Formula; Symmetry; Case; Theory; Remark; Result; experiment
CsRbSBr3I3; R3m; -; PW91; -; harmonic mean of the directional hole effective masses 0.879 m_e; -
CoNiSi4; I41/amd; (110) surface, 3.8 Å film; LDA; -; E_surf 1.89 J/m^2; -
WSnS2Se2; P3m1; -; revPBE; -; near-Fermi-level density of states (DOS, window half-width ≈ 0.4 eV) 0.238 states/eV per atom; -
CoPtGeSi; P21; (100) surface plane, film thickness 4.8 Å; PBE; -; near-Fermi-level density of states (DOS, window half-width ≈ 0.2 eV) 0.872 states/eV per atom; -
CuSnF6; P-1; -; r2SCAN; -; maximum site-projected spin moment 0.805 μB; -
PtPdSi2; P21/m; -; PBE; -; near-Fermi-level density of states (DOS, window half-width ≈ 0.2 eV) 0.248 states/eV per atom; -
Ga3AsSb2; I-4m2; -; rSCAN; -; calculated smallest valence-to-conduction band gap at the same k-point 0.320 eV; -
ZrTi2N3; P-3m1; (10-10) surface plane, film thickness 10.6 Å; r²SCAN+rVV10; doubtful: it includes the strain energy of another functional's geometry; E_surf 2.97 J/m^2; -
As2Se3; P21/c; sheet, 2 layers; PBE+D3(BJ); -; electron effective mass 1.07 m_e; -
Au2SnTe3; Imm2; (100) surface plane, film thickness 6.8 Å; PBE; -; near-Fermi-level density of states (DOS, window half-width ≈ 0.2 eV) 0.299 states/eV per atom; -
Ge5As3; Pm-3m; neutral Ge vacancy (next to 6 Ge), 32-atom cell, Ge-rich; PET-OMAD-S (machine-learned potential); -; formation energy 0.73 eV; -
Pd2LiBi; Fm-3m; -; PBEsol; -; "near-Fermi-level density of states (DOS, window half-width ≈ 0.2 eV) 0.446 states/eV per atom; avg. Fermi velocity vF 6.680 10⁵ m/s"; -
SnSiO4; Cmmm; (010) surface, 6.4 Å film; PET-OMAD-S (machine-learned potential); -; E_surf 1.07 J/m^2; -
GeSi2O6; C2; antimony atom occupying a germanium lattice site, 1 of 4 replaced; PBEsol; -; substitution energy E_sub 2.73 eV; -
InGaAl4Sb6; P3m1; neutral indium-on-antimony antisite (site 1 of 6), periodic cell with 36 atoms; PBE; -; "mean radial displacement of the defect's first coordination shell (positive outward) -0.021 Å; max. displacement of host atoms 0.059 Å"; -
GeBiSbTe4; Pm; -; r²SCAN+rVV10; doubtful: the gap is so narrow that the bands may be inverted; electron effective mass 0.20 m_e; -
BaMg2N2; P2/m; (110) surface plane, film thickness 5.4 Å; r²SCAN+D4; doubtful: it includes the strain energy of another functional's geometry; E_surf 0.07 J/m^2; -
GdYN2; P4/mmm; (110) surface plane, film thickness 4.9 Å; PBEsol; -; E_surf 1.00 J/m^2; -
Hf3ZrCN3; R3m; -; PBE; -; formation energy -1.54 eV atom⁻¹; -
B2 TiRu; Pm-3m; neutral vacancy on the titanium sublattice, ruthenium-rich, 32 atoms/cell; PET-MAD-S 1.6 (machine-learned potential); -; formation energy 2.15 eV; -
TiMoN2; P-3m1; -; PBEsol; -; "elastic stiffness constant C13 183.2 GPa; elastic stiffness constant C33 799.5 GPa; elastic stiffness constant C44 271.5 GPa"; -
CSi2N4; P21/m; (010) surface plane, film thickness 6.9 Å; r2SCAN; doubtful: the cell isn't fully relaxed; calculated smallest valence-to-conduction band gap at the same k-point 1.290 eV; -
SnSSe; C2/m; sheet, 1 layer; LDA+SOC; -; calculated VBM–CBM gap 0.70 eV; SnSSe (alloy, P-3m1): band gap 1.59 eV (nanostructure, diffuse reflectance)
SnMoS4; P-6m2; -; r2SCAN; doubtful: it includes the strain energy of another functional's geometry; formation energy -0.50 eV atom⁻¹; -